Simulation summary

Sn2Si5Ge (P3m1), -0.5% uniaxial strain along [11-20]
functional: GFN1-xTB (tight binding)
atomic volume: 24.7 Å³/atom

MgZn2O3 (C2/m, no. 12), uniaxial [100] strain of +0.8%
functional: DFT-LDA
atomic volume: 9.4 Å³/atom

Li2AgIn (Fm-3m, no. 225)
functional: r²SCAN
atomic volume: 16.9 Å³/atom
expt.: Li2AgIn (F-43m): volume = 17.74 Å³/atom (diffraction)

α-titanium(II) oxide (C2/m, no. 12), biaxial ε∥ = +2%, (001) plane
functional: GFN1-xTB (tight binding)
remark: doubtful: it relaxed to a cell whose proportions differ from the given one's by over 8%
atomic volume: 11.0 Å³/atom
expt.: unstrained TiO (C2/m): volume = 10.80 Å³/atom (diffraction)

CPb3 (P-4m2, no. 115)
functional: GGA-PBEsol
atomic volume: 26.9 Å³/atom

AlBAs2 (Cm, no. 8)
functional: r²SCAN
atomic volume: 18.0 Å³/atom

GeSi2O6 (C222, no. 21), uniaxial [010] strain of +2%
functional: rigid-ion Morse (force field)
atomic volume: 15.0 Å³/atom

CeIr5 (P6/mmm, no. 191)
functional: GGA-PBEsol
atomic volume: 17.1 Å³/atom
expt.: volume = 17.43 Å³/atom (diffraction)

infinite-layer SrCuO2 (P4/mmm)
functional: SevenNet-l3i5 (machine-learned potential)
atomic volume: 13.6 Å³/atom

Cs2AuYI6 (P4/mmm, no. 123)
functional: GGA-PBE
atomic volume: 48.0 Å³/atom

Al4Te2SeS (P3m1, no. 156)
functional: PBE+D3(BJ)
atomic volume: 26.6 Å³/atom

tetragonal potassium metaniobate, uniaxial [110] strain of -1.5%
functional: PET-OMAD-S (machine-learned potential)
atomic volume: 12.8 Å³/atom
expt.: unstrained KNbO3 (P4mm): volume = 12.98 Å³/atom (diffraction)

Si7C (P-43m, no. 215), biaxial ε∥ = +1.6%, (111) plane
functional: Tersoff (force field)
atomic volume: 17.3 Å³/atom

Ba2TiSnO6 (Pmm2, no. 25)
functional: rigid-ion Morse (force field)
remark: doubtful
atomic volume: 13.4 Å³/atom

Mg4SnSiO8 (F-43m, no. 216), biaxial ε∥ = -1.5%, (001) plane
functional: rigid-ion Morse (force field)
atomic volume: 10.7 Å³/atom

MoSb2 (Pnnm, no. 58)
functional: GGA-PBEsol
atomic volume: 23.0 Å³/atom

PdIn (Pm-3m, no. 221), biaxial ε∥ = +3%, (001) plane
functional: WC
atomic volume: 17.5 Å³/atom

WPtS4 (P-6m2, no. 187)
functional: rev-vdW-DF2
atomic volume: 18.7 Å³/atom

Fe5B2Ge (I4/mcm)
functional: GGA-PBE
atomic volume: 10.2 Å³/atom

Zr3Si2 (P4/mbm)
functional: PET-OMat-S (machine-learned potential)
atomic volume: 18.7 Å³/atom

Hg2HfZrSi2 (P-3m1, no. 164)
functional: GGA-PBEsol
atomic volume: 18.2 Å³/atom

InGaAlAs3 (P3m1, no. 156)
functional: GGA-PBEsol
atomic volume: 24.6 Å³/atom

VPtNi (Pmmm, no. 47), biaxial ε∥ = -1.5%, (001) plane
functional: MACE-MPA-0 (machine-learned potential)
atomic volume: 12.9 Å³/atom

NbMnC (Pnc2, no. 30), uniaxial [001] strain of +1.2%
functional: SevenNet-0 (machine-learned potential)
atomic volume: 11.9 Å³/atom

Sn2SSe (P4/mmm, no. 123), uniaxial [100] strain of -1.6%
functional: GGA-PBEsol
atomic volume: 24.8 Å³/atom

hexagonal La2O3 (P-3m1), +1.6% biaxial strain in the (0001) plane
functional: PET-OMAD-S (machine-learned potential)
remark: doubtful: it relaxed to a cell whose proportions differ from the given one's by over 8%
atomic volume: 16.1 Å³/atom
expt.: unstrained La2O3 (Ia-3): volume = 18.62 Å³/atom (diffraction)

Co3NiSi8 (Pmmm), +3% biaxial strain in the (001) plane
functional: GFN1-xTB (tight binding)
atomic volume: 14.2 Å³/atom

Mo2CoPdSi2 (R-3m, no. 166)
functional: GGA-PBEsol
atomic volume: 15.5 Å³/atom

Ba3HfZr2O9 (P4/mmm)
functional: r²SCAN
atomic volume: 14.8 Å³/atom

lead scandium tantalum oxide (P4/mmm, no. 123), P = 2 GPa
functional: GGA-PBE
atomic volume: 13.6 Å³/atom

ScIn3O6 (Cm)
functional: MACE-MPA-0 (machine-learned potential)
atomic volume: 13.4 Å³/atom

InGa3Te4 (P3m1, no. 156)
functional: PBE+rVV10L
atomic volume: 32.3 Å³/atom